Simulation summary

beta-cristobalite SiO₂ in No. 122, under biaxial strain of +1.2% in the (100) plane by non-SCC DFTB (tight binding) -> volume 14.5 Å³/atom; vs experiment: unstrained SiO2 (P3221): volume 12.56 Å³/atom (298 K, diffraction)